First-principles data

Crystal; Space group; Method; Volume [Å³ per atom]; expt.
PaS2Br; Cmcm; r2SCAN+rVV10; 24; -
tetragonal barium niobium oxide (BaNb₂O₃); I4/mmm; DFT-r2SCAN; 15; -
FeSi-type osmium monosilicide; P2₁3; DFT-r2SCAN; 13; volume = 13.22 Å³/atom (diffraction)
hexagonal hafnium tin nitride (Hf₁₁Sn₂N₁₀); P6̄m2; DFT-r2SCAN; 13; -